With hybrid DFT (HSE06), we obtain for Cu6InSn (P-6m2) (remark: doubtful: it includes the strain energy of another functional's geometry) a heat of formation of -0.04 eV/atom.
With DFT (r2SCAN), we obtain for CuCsF3 (#140) (remark: doubtful: two programs disagree under PBEsol) a cell parameter a of 6.472 angstrom.
Calculations on the BiAsS3(001) surface (#62) (13.0 Å thick) with HISS yield a computed band-gap energy of 1.82 eV.
With DFT (r2SCAN), we obtain for Pt6NbTi (#123) a volume per atom of 15.4 Å3/atom.
With r2SCAN+rVV10+SOC, we obtain for a Si substitutional on In (Si_In) (site 3 of 6) in In3N2P (#156) (1 out of 18) a density of states N(E) averaged over approximately EF ± 0.4 eV of 0.061 states/eV per atom.
Calculations on the (110) surface of TiV2Ir (Ama2) (5.9 Å film) with r2SCAN+SOC yield a vacuum work function of 4.04 eV.
Calculations on Ag4Mg2CaSr (#25) with MS1 (remark: doubtful: it includes the strain energy of another functional's geometry) yield an alloy formation enthalpy from the Pmm2 parent compounds SrCaAg6 and SrCaMg6 of -145.2 meV per atom.
As measured, undoped Ba2ZrTiO6 (alloy, Pm-3m) has a band gap of 3.3 eV (diffuse reflectance). Calculations on Sb substituting for Ti in Ba2ZrTiO6 (P4mm) (1 in 4) with WC (remark: doubtful: the moment doesn't fit the electron count, so bands are partly filled on this k-mesh) yield a computed largest energy gap near the Fermi level of 2.530 eV and a computed energy gap between occupied and unoccupied states of 0.000 eV.